* ordered Sc0.75In0.25N [P2/c]: HSEsol calculated largest gap near EF 2.143 eV, calculated HOMO-LUMO gap 2.143 eV
* Mo2S3Te [P3m1]: r²SCAN+D3(BJ) calculated largest gap near EF 0.266 eV, calculated HOMO-LUMO gap 0.266 eV
* α-cristobalite SiO2 [P43212]: HSE06@PBE calculated largest gap near EF 7.404 eV, calculated HOMO-LUMO gap 7.404 eV [experimental value: SiO2 (amorphous, fused silica): band gap 9.0 eV (298 K)]
* ordered In0.5Ga0.5S [P-6m2], Br_S (next to 3 In), 6.25% Br: optB86b-vdW (remark: doubtful: the moment doesn't fit the electron count, so bands are partly filled on this k-mesh) calculated largest gap near EF 0.387 eV, calculated HOMO-LUMO gap 0.000 eV
* LuOI [P4/nmm], Br substituting for I, 1 in 8: PBE+D3(BJ) calculated largest gap near EF 3.304 eV, calculated HOMO-LUMO gap 3.304 eV
* WMoS4 [P-6m2]: r²SCAN+rVV10 calculated largest gap near EF 0.895 eV, calculated HOMO-LUMO gap 0.895 eV [experimental value: WMoS4 (alloy, P63/mmc): band gap 1.4 eV (photoluminescence at ambient conditions)]
* MoSeTe [P-6m2]: rVV10 calculated largest gap near EF 0.478 eV, calculated HOMO-LUMO gap 0.478 eV
* In4AlAsP4 [Cm], neutral Al_In (site 3 of 4), 30-atom cell: DFT (PBEsol) calculated largest gap near EF 0.515 eV, calculated HOMO-LUMO gap 0.515 eV
* AlF3 [Cmcm]: HSE06@PBE calculated largest gap near EF 9.751 eV, calculated HOMO-LUMO gap 9.751 eV [experimental value: AlF3 (R-3c): band gap 11.0 eV (approximate value)]
* Mg5ZnCdSe7 [Imm2]: HSE06@PBE calculated largest gap near EF 1.078 eV, calculated HOMO-LUMO gap 1.078 eV
* Sn3Ge3N8 [P-6], neutral H interstitial, 28-atom cell: DFT (PBE) calculated largest gap near EF 0.445 eV, calculated HOMO-LUMO gap 0.445 eV
* SiGe2N4 [P21/m]: DFT (PBE) calculated largest gap near EF 2.863 eV, calculated HOMO-LUMO gap 2.863 eV